First-principles data

Within DFT (PBEsol), ordered Si₀.₅Ge₀.₅ [I4̄m2, no. 119] is found to have a volume of 16.6 Å³/atom.

Pb₃P₂As₄I₄ [P3m1, no. 156] was studied in AM05, where its volume equals 39.1 Å³/atom.

CoBi [P6₃/mmc, no. 194] was studied in AM05, where its volume equals 18.3 Å³/atom.

Within PET-OMAD-S (machine-learned potential), CuAu-ordered GaSb₀.₅As₀.₅ [P4̄m2, no. 115] is found to have a volume of 25.5 Å³/atom.

Within DFT (PBE), Ti₃Mo₃Al₂C₄ [P3̄m1, no. 164] is found to have a volume of 12.4 Å³/atom.

AlB₃P₄ [Imm2, no. 44] was studied in PET-MAD-S 1.6+D3(BJ) (machine-learned potential) (remark: doubtful: it relaxed to a cell whose proportions differ from the given one's by over 8%), where its volume equals 18.0 Å³/atom.

Cu₆SeS₅ [Cm, no. 8] was studied in DFT (PBEsol), where its volume equals 16.6 Å³/atom.

WGeSi [I4mm] (+1% biaxial strain in the (001) plane) was studied in DFT (PBE), where its volume equals 14.8 Å³/atom.

Within PET-MAD-S 1.6 (machine-learned potential), SiO₂ [P6₅22, no. 179] (+1.5% uniaxial deformation along [0001]) is found to have a volume of 18.1 Å³/atom. As measured, unstrained SiO2 (P3121) has a volume of 12.62 Å³/atom (diffraction).

WVSeTe₃ [P3m1, no. 156] (biaxially strained by -1.2% in the (0001) plane) was studied in rev-vdW-DF2, where its volume equals 23.6 Å³/atom.

Within r2SCAN meta-GGA, Pt₂Sn₃ [P6₃/mmc, no. 194] is found to have a volume of 21.6 Å³/atom. In experiments on it, the volume is 21.08 Å³/atom (diffraction).

Within PET-OMAD-S (machine-learned potential), SnMoO₅ [Amm2, no. 38] is found to have a volume of 13.9 Å³/atom.

Within DFT (PBEsol), Ba2ZrTiO6 [Fm-3m] is found to have a volume of 13.5 Å³/atom.

Within PET-OMat-S (machine-learned potential), ordered PtSi₀.₂₅Ge₀.₇₅ [Pm, no. 6] (biaxially strained by -1.2% in the (001) plane) is found to have a volume of 18.3 Å³/atom.

Within DFT (PBEsol), CoNi₄Si₁₀ [C2/m, no. 12] (biaxially strained by -0.5% in the (001) plane) is found to have a volume of 12.8 Å³/atom.

Within r²SCAN+D4, NaBr2F [P4/mmm] (at 0.5 GPa) is found to have a volume of 22.9 Å³/atom.

LaIn₃ [Pm3̄m, no. 221] was studied in DFT (PBE), where its volume equals 27.6 Å³/atom.

Within MEAM (force field), 24R-SiC [R3m, no. 160] (biaxially strained by -2.4% in the (0001) plane) is found to have a volume of 10.0 Å³/atom. Experimentally, unstrained SiC (24-layer polytype, R3m) has a volume of 10.37 Å³/atom (diffraction).

SiWO₅ [I4mm, no. 107] was studied in vdW-DF-cx, where its volume equals 15.0 Å³/atom.

Within SevenNet-0 (machine-learned potential), D03 Fe₃Al is found to have a volume of 11.8 Å³/atom.

HfGe [Cmcm] was studied in PET-OMat-S (machine-learned potential), where its volume equals 21.0 Å³/atom.

LiDySe₂ [R3̄m, no. 166] was studied in DFT (PBEsol), where its volume equals 22.2 Å³/atom.

IrNiSi₂ [Pmn2₁, no. 31] was studied in MACE-MPA-0 (machine-learned potential), where its volume equals 13.4 Å³/atom.

Within DFT (PBE), ordered Hf₀.₆Zr₀.₄N [C2/m, no. 12] (-1.6% uniaxial deformation along [001]) is found to have a volume of 11.7 Å³/atom.

Within DFT (PBEsol), Al [Fm-3m] (-3.6% biaxial strain in the (110) plane) is found to have a volume of 15.8 Å³/atom. When unstrained Al (Fm-3m) is measured, the volume is 16.60 Å³/atom (diffraction).

Within PET-OMat-S+D3(BJ) (machine-learned potential), In5PAs4 [Cm] is found to have a volume of 28.0 Å³/atom.

Within WC, ordered Si₀.₅Ge₀.₂₅Sn₀.₂₅ [Pmm2, no. 25] (biaxially strained by -2.4% in the (001) plane) is found to have a volume of 23.3 Å³/atom.

Within DFT (PBEsol), Sr₄RhSbO₈ [C2/m, no. 12] (+0.75% uniaxial deformation along [010]) is found to have a volume of 14.2 Å³/atom.

Within SCAN, ZrN [P6₃/mmc, no. 194] is found to have a volume of 12.0 Å³/atom. Experiment gives ZrN (Fm-3m) a volume of 11.99 Å³/atom (diffraction).

Within LAK, NbNiSi [F4̄3m, no. 216] is found to have a volume of 15.4 Å³/atom.

Pt₂AgCu₅ [Cmmm, no. 65] (biaxially strained by -0.75% in the (010) plane) was studied in EAM (force field), where its volume equals 12.7 Å³/atom.

Cr₂CoGa [Fm3̄m, no. 225] (pressure: 3 GPa) was studied in RPBE, where its volume equals 12.9 Å³/atom.